DFT results

Mn2V2O7 [C2/m] / r2SCAN / maximum atom-resolved spin moment 3.831 μ_B [experiment: Mn2V2O7 (alpha, triclinic, P-1): ordered moment 5.19 μB (single crystal, for Mn, 4 K, single-crystal neutron diffraction refinement)]
MnP2SnSe5S, 2D sheet / r2SCAN / maximum atom-resolved spin moment 4.267 μ_B
BaSrMnSnO6 [P3m1] / PBEsol+U / maximum atom-resolved spin moment 2.903 μ_B
AgCrS2 [R3m] / PBEsol / maximum atom-resolved spin moment 2.831 μ_B [experiment: ordered moment 2.66 μB (for Cr, 1.5 K, neutron powder diffraction)]
AlBiFe2O6 [R3] / PBEsol / maximum atom-resolved spin moment 3.642 μ_B
MnNiF4 [Cmmm] / PBEsol (remark: not the ground state) / maximum atom-resolved spin moment 4.571 μ_B
Ge3Si [C2/m], Mn substituting for Si, 1 in 12 / PBE / maximum atom-resolved spin moment 3.201 μ_B
CsGdCdTe3 [Cmcm] / PBEsol+U / maximum atom-resolved spin moment 6.888 μ_B
CrCl3 [C2/m], sheet, 2 layers / SCAN / maximum atom-resolved spin moment 2.724 μ_B
tolbachite (CuCl2) [C2/m], 2D sheet, layer number N = 1 / LDA / maximum atom-resolved spin moment 0.374 μ_B
KRbCrF6 [F-43m] / PBE / maximum atom-resolved spin moment 1.993 μ_B
hübnerite (MnWO4), (001) slab, t_film = 10.0 Å / PW91 / maximum atom-resolved spin moment 4.270 μ_B
VP2O7 [P21] / WC / maximum atom-resolved spin moment 0.993 μ_B
rhombohedral FeF3 [R-3c], under +1.5% of biaxial strain in the (0001) plane / LDA / maximum atom-resolved spin moment 3.939 μ_B [experiment: unstrained FeF3 (rhombohedral, R-3c): ordered moment 4.45 μB (for Fe, neutron diffraction)]
Dy2TaNbO8 [P2] / PBEsol / maximum atom-resolved spin moment 4.859 μ_B
MnZnTe2 [R3m], neutral point defect V_Te (next to 3 Mn and 1 Zn), simulation box of 28 atoms / PBEsol (remark: not the ground state) / maximum atom-resolved spin moment 4.308 μ_B
ReAg2Cl6 [R-3] / rev-vdW-DF2 / maximum atom-resolved spin moment 2.260 μ_B
VSnTe4 [P2/m] / HSE06 / maximum atom-resolved spin moment 1.846 μ_B
A15 V3Ga / BLYP / maximum atom-resolved spin moment 0.092 μ_B
B1 RbBr, neutral point defect V_Rb, simulation box of 32 atoms / r2SCAN / maximum atom-resolved spin moment 0.089 μ_B
beta-CuGaO2, neutral point defect V_Ga, simulation box of 32 atoms / PBEsol / maximum atom-resolved spin moment 0.341 μ_B
HfWTi2O8 [Cmm2] / HSE03 / maximum atom-resolved spin moment 0.473 μ_B
Li2VAlO4 [P2/m] / PBE / maximum atom-resolved spin moment 1.798 μ_B
K4IrO4(100) surface [I4/m], t_film = 7.8 Å / PBEsol / maximum atom-resolved spin moment 1.076 μ_B